{"compound": "Li2Pt", "space_group": "P6/mmm", "measured": "volume 13.52 Å³/atom (diffraction)", "method": "WC", "volume per atom [Å^3/atom]": 13}
{"compound": "monoclinic Cs3Rb5O4", "space_group": "Cm, #8", "system": "Cm ordered phase, 58% dissimilar pairs", "method": "GGA-PBEsol", "formation energy from the elements [eV atom⁻¹]": -1.0}
{"compound": "tetragonal CaTi2SnO6", "space_group": "P4/mmm, #123", "method": "GGA-PBEsol", "formation energy from the elements [eV atom⁻¹]": -2.8}
{"compound": "tetragonal CuIn", "space_group": "P4/mmm, #123", "system": "initial space group Cmmm", "method": "GGA-PBE", "volume per atom [Å^3/atom]": 18}
{"compound": "tetragonal Ba3ZrSn2O9", "space_group": "P4/mmm, #123", "method": "rigid-ion Morse (force field)", "volume per atom [Å^3/atom]": 14}
{"compound": "GeSSe", "space_group": "P3m1", "method": "PET-MAD-S 1.6+D3(BJ) (machine-learned potential)", "elastic stiffness c44 [GPa]": 8.67}
{"compound": "monoclinic MnFe2Ni3", "space_group": "P2/m, #10", "method": "GGA-PBE", "lattice parameter along the a axis [Å]": 4.342, "lattice parameter b [Å]": 2.591, "unit-cell edge length c [Å]": 6.203, "volumetric mass density [g/cc]": 8.161, "⟨dNN⟩ [Å]": 2.489, "β (conventional cell) [°]": 91.83}
{"compound": "tetragonal Hf3TiO8", "space_group": "I-42m, #121", "method": "GGA-PBEsol", "lowest zone-center optical phonon frequency (negative if imaginary) [cm⁻¹]": 68.92, "mean high-frequency relative permittivity": 5.469}
{"compound": "GeScInSe4", "space_group": "I-4m2", "system": "-1% uniaxial strain along [001]", "method": "GGA-PBEsol", "remark": "doubtful", "density of states within about 0.2 eV of the Fermi energy [states/eV per atom]": 0.205}
{"compound": "cubic AlB3As4", "space_group": "P-43m, #215", "system": "-4.5% (001) biaxial strain, out-of-plane dimension fixed", "method": "rSCAN", "remark": "doubtful: it includes the strain energy of another functional's geometry", "E_strain [meV per atom]": 69.81}
{"compound": "tetragonal HfZrCo6B", "space_group": "P4mm, #99", "system": "under biaxial strain of -2.4% in the (100) plane", "method": "PET-OMat-S (machine-learned potential)", "volume per atom [Å^3/atom]": 12}
{"compound": "orthorhombic MgGa2S4", "space_group": "Cccm, #66", "method": "GGA-PBEsol", "harmonic mean of the directional hole effective masses [m0]": 0.602}